PBEsol predicts that SrPbZn2Cl8 (I-4) has a volume of 24.7 Å³/atom.
PBEsol predicts that Sc5PSe4 (I4/m) (-0.8% uniaxial strain along [100]) has a volume of 19.4 Å³/atom.
PET-MAD-S 1.6 (machine-learned potential) gives CsRbAgBi (Amm2) a volume of 41.8 Å³/atom.
PBEsol predicts that Co2Pt7 (P-31m) has a volume of 14.2 Å³/atom.
PBEsol gives Zr2TiCo2Si3 (Cmc21) (ε_biax = -1% in the (001) plane) a volume of 14.3 Å³/atom.
PET-MAD-S 1.6+D3(BJ) (machine-learned potential) gives Lu8O8H7F (R3m) (at 15 GPa) a volume of 10.6 Å³/atom.
PBEsol predicts that WCuAl (Imma) has a volume of 13.2 Å³/atom.
rev-vdW-DF2 gives SbSe2 (C2/m) (started as C2/m) a volume of 27.0 Å³/atom.
LDA predicts that BaSrHgP2 (Cmc21) has a volume of 26.8 Å³/atom.
PBEsol gives PdS2 (Pnnm) (ε_biax = +3.6% in the (100) plane) a volume of 17.7 Å³/atom. Experimentally, unstrained PdS2 (Pbca) has a volume of 18.99 Å³/atom (diffraction).
PBEsol gives CsPrCdSe3 (Cmcm) a volume of 31.9 Å³/atom. Experimentally, CsPrCdSe3 (Cmcm) has a volume of 32.43 Å³/atom (153 K, diffraction).
SevenNet-l3i5 (machine-learned potential) gives Au7Ni2 (P-31m) (-0.5% [1-100] uniaxial strain) a volume of 17.0 Å³/atom.
PET-MAD-S 1.6 (machine-learned potential) predicts that CsCuF6 (R-3) has a volume of 16.7 Å³/atom.
SG4 predicts that gamma-TeO2 (-2% [001] uniaxial strain) has a volume of 14.9 Å³/atom. Measurements on unstrained TeO2 (P212121) find a volume of 15.23 Å³/atom (diffraction).
PBEsol gives Mg2Y3 (P4/mmm) (P = 3 GPa) a volume of 25.8 Å³/atom.
PBEsol predicts that NbNi4Pd2Zn (P-4m2) has a volume of 12.5 Å³/atom.